DFT results

With LDA, we obtain for a two-dimensional crystal of AlGeTe3 (Cmc21) (2 layers) a near-Fermi-level density of states (DOS, window half-width ≈ 0.2 eV) of 0.445 states/eV per atom. Calculations on intermetallic Sr6Zn5Al (P2/m) with optB88-vdW yield a near-Fermi-level density of states (DOS, window half-width ≈ 0.4 eV) of 0.690 states/eV per atom. Calculations on L12 ScRh3 with GGA-PBEsol yield a formation enthalpy of -0.59 eV/atom. Experiment gives it a formation enthalpy of -207 kJ/mol, or -0.536 eV per atom (give or take 0.015, by direct synthesis calorimetry). With HISS+SOC, we obtain for a (100)-oriented orthorhombic silver aluminate surface (10.7 Å film) a valence band maximum below the vacuum level of 6.51 eV. Calculations on PuBr3-type neodymium bromide with r2SCAN+D3(BJ) yield an average volume per atom of 30.0 Å3/atom. Calculations on Ca-site In (In_{Ca}) in calcium sulfate (CaSO4) (I41/a) (1 in 8) with r²SCAN yield a net μ_spin per cell of 1 μB and a largest atomic spin magnetic moment of 0.414 μB. Calculations on Pt-site Ga (Ga_{Pt}) (site 1 of 3) in TaPt3Se6Te2 (P3m1) (1 in 9) with rVV10 yield a near-Fermi-level density of states (DOS, window half-width ≈ 0.4 eV) of 0.414 states/eV per atom. With LDA, we obtain for a (0001)-oriented intermetallic NiCu2 surface (P-3m1) (12.2 Å film) a near-Fermi-level density of states (DOS, window half-width ≈ 0.2 eV) of 0.609 states/eV per atom. Calculations on the (110) surface of Pd8Cu (I4/mmm) (11.5 Å film) with LDA yield a near-Fermi-level density of states (DOS, window half-width ≈ 0.2 eV) of 1.716 states/eV per atom. With LDA, we obtain for intermetallic Li5Cu (Amm2) (remark: doubtful: it includes the strain energy of another functional's geometry) a formation enthalpy of 0.04 eV/atom. Calculations on a neutral Co-on-Pd antisite (Co_{Pd}) in intermetallic Sc3Co2Pd (P4/mmm) (24-atom cell) with r²SCAN yield a mean outward displacement of first-shell atoms from the defect site of -0.022 Å and a largest displacement magnitude among host-lattice atoms of 0.038 Å. Calculations on the (010) facet of barium strontium rhodium oxide BaSr2RhO5 (Immm) (5.9 Å film) with HSE (remark: doubtful) yield an electron affinity (EA) of 2.92 eV.